{"compound": "Ni2Co3Pd", "space_group": "P-6m2", "method": "PET-OMat-S (machine-learned potential)", "volume per atom [Å³ per atom]": 11.7}
{"compound": "Sb3AsN4O4", "space_group": "P1", "method": "DFT-LDA", "volume per atom [Å³ per atom]": 17.8}
{"compound": "Pd2AgSb", "space_group": "Fm-3m", "method": "rVV10", "volume per atom [Å³ per atom]": 18.0}
{"compound": "D03 Fe3Si", "system": "-2.4% uniaxial strain along [001]", "method": "DFT-LDA", "volume per atom [Å³ per atom]": 10.2, "expt.": "unstrained Fe3Si (Fm-3m): volume 11.34 Å³/atom (diffraction)"}
{"compound": "NaLiRaSnSe4", "space_group": "I-4", "system": "+2.4% uniaxial strain along [001]", "method": "PET-MAD-S 1.6 (machine-learned potential)", "volume per atom [Å³ per atom]": 30.3}
{"compound": "Zr3C2P", "space_group": "P6_3/mmc", "method": "hybrid DFT (HSE06)", "volume per atom [Å³ per atom]": 14.7}
{"compound": "Zr2TiCu2In3", "space_group": "Amm2", "method": "hybrid DFT (HSE06)", "volume per atom [Å³ per atom]": 18.9}
{"compound": "Ag2GaBTeSe3", "space_group": "P1", "method": "PET-OMAD-S+D3(BJ) (machine-learned potential)", "volume per atom [Å³ per atom]": 21.5}
{"compound": "IrCu2", "space_group": "C2/m", "method": "SevenNet-0 (machine-learned potential)", "volume per atom [Å³ per atom]": 12.9}
{"compound": "NaBaNb2O6", "space_group": "P4/mmm", "method": "DFT (r2SCAN)", "volume per atom [Å³ per atom]": 13.1}
{"compound": "NO2", "space_group": "Im-3", "system": "at 3 GPa", "method": "r²SCAN+D3(BJ)", "volume per atom [Å³ per atom]": 10.9, "expt.": "NO2 (Im-3) at ambient pressure: volume 12.94 Å³/atom (100 K, diffraction)"}
{"compound": "Rb2YH5", "space_group": "I4mm", "method": "DFT (PBEsol)", "volume per atom [Å³ per atom]": 31.5}
{"compound": "Pt2Mo-type VNi2", "space_group": "Immm", "system": "-1.6% biaxial strain in the (010) plane", "method": "DFT (r2SCAN)", "volume per atom [Å³ per atom]": 11.0, "expt.": "unstrained VNi2 (Immm): volume 11.57 Å³/atom (diffraction)"}
{"compound": "Mn2AlGe", "space_group": "I4mm", "method": "HSE12s", "volume per atom [Å³ per atom]": 13.1}
{"compound": "CdBr2", "space_group": "P3m1", "method": "rVV10", "volume per atom [Å³ per atom]": 29.4}
{"compound": "GaNbO4", "space_group": "Pnc2", "method": "optPBE-vdW", "volume per atom [Å³ per atom]": 11.0, "expt.": "GaNbO4 (C2): volume 12.59 Å³/atom (diffraction)"}